Simulation summary

silver nickel oxide (AgNiO₂) (space group No. 1) was studied in DFT (r2SCAN), where its formation energy equals -0.7 eV per atom.
Within DFT (r2SCAN), Ag₁₅Cu₈CdP₈O₃₂ (space group No. 1) is found to have a volume of 13 Å³ per atom.
Within DFT (r2SCAN), CuAuAl2O4 (space group P-6m2) is found to have a net magnetic moment of 0.0 μB per atom.
PdAlTe4 (space group P2/m) was studied in r²SCAN+rVV10, where its density equals 6.94 g/cm³, its energy above competing phases equals 46 meV/atom, its cohesive energy equals 3.38 eV/atom and its states at Fermi level equals 0.35 per eV per atom.
A neutral V_Ta center in TaLi₂NaO₄ (space group No. 15) was studied in DFT (r2SCAN), where its change of the net moment by a vacancy equals 1 μB.
Within DFT (r2SCAN), InTi₃₆MgSi₁₆N₁₈ (space group No. 187) is found to have a bulk modulus of 187 GPa.
Within r²SCANh, Hf₁₁ScN₁₆ (space group No. 3) is found to have a formation energy of -1.8 eV per atom.
Within DFT (r2SCAN), the hexagonal Mn₅Si₃ (0001) surface (space group No. 193) is found to have an adsorption energy of H by r2SCAN of -0.71 eV, an adsorption energy of NH2 by r2SCAN of -0.76 eV and an adsorption energy of H less that of NH2 by r2SCAN of 0.06 eV.
A neutral Mn vacancy in MnNiAl2 (space group I4/mmm) was studied in DFT (r2SCAN), where its change of the net moment by a vacancy equals 4.02 μB.
Within hybrid DFT (HSE06), Ba3ScHfZrO8F (space group Amm2) is found to have a net magnetic moment of 0.0 μB per atom.
When Ag2KPS4 (I-42m) is measured, the optical gap is 2.92 eV (at an unstated temperature, from a Tauc plot). Ag₂KPS₄ (space group No. 121) was studied in hybrid DFT (HSE06), where its calculated least direct gap equals 3.06 eV, its calculated band gap with spin-orbit coupling equals 2.39 eV, its density equals 3.70 g/cm³ and its energy above competing phases equals -19 meV/atom.
Within DFT (r2SCAN), the Ag₁₄Pd₃Eu₂ (101̄0) surface (space group No. 166) is found to have a work function of 3.8 eV.
FeMnNb₂Si₂ (space group No. 26) was studied in DFT (r2SCAN), where its volume equals 14 Å³ per atom.
W₃TeO₁₂ (space group No. 1) was studied in DFT (r2SCAN), where its depth of the self-trapped hole's level equals 1.51 eV and its hole self-trapping energy equals 0.47 eV.
VRbF₆ (space group No. 148) was studied in hybrid DFT (HSE06), where its calculated band gap equals 5.1 eV.
Within DFT (r2SCAN), ReHfSi (space group No. 189) is found to have a density of 13.89 g/cm³, an energy above competing phases of -226 meV/atom, a cohesive energy of 7.03 eV/atom and a states at Fermi level of 0.22 per eV per atom.
Within DFT (r2SCAN), W₃HfLiS₈ (space group No. 194) is found to have a net magnetic moment of 0.0 μB per atom.
Within DFT (r2SCAN), the LaSiO₃ (100) surface (space group No. 14) is found to have an ionization potential of 4.1 eV.
Mg₂SiSe₄ (space group No. 82) was studied in r²SCAN+rVV10, where its shear modulus equals 19 GPa and its Young's modulus equals 49 GPa.
Within DFT (r2SCAN), HfZnN₂ (space group No. 155) is found to have a density of 6.89 g/cm³, an energy above competing phases of 191 meV/atom and a cohesive energy of 5.34 eV/atom.
ZnPb₂Si₂O₇ (space group No. 70) was studied in DFT (r2SCAN), where its volume equals 14 Å³ per atom.
Within DFT (r2SCAN), the Hf₅Sb₃As (101̄1) surface (space group No. 193) (remark: perhaps lowered by a distortion) is found to have a surface energy of 1.0 J/m².
the Au₄Ag₂Pd₃ (0001) surface (space group No. 157) (slab: large) was studied in DFT (r2SCAN), where its adsorption energy of O by r2SCAN equals 2.21 eV, its adsorption energy of OOH by r2SCAN equals 4.08 eV and its adsorption energy of O less that of OOH by r2SCAN equals -1.87 eV.
Within DFT (r2SCAN), AlPt₂Sr₂ (space group No. 71) is found to have a mean surface energy of the equilibrium shape of 0.79 J/m², a share of the equilibrium shape on its main form of face of 32 %, a flatness of the equilibrium shape of 1.26, an elongation of the equilibrium shape of 1.06, a sphericity of the equilibrium shape of 0.94 and a formation energy of a 5 nm particle of -0.792 eV per atom.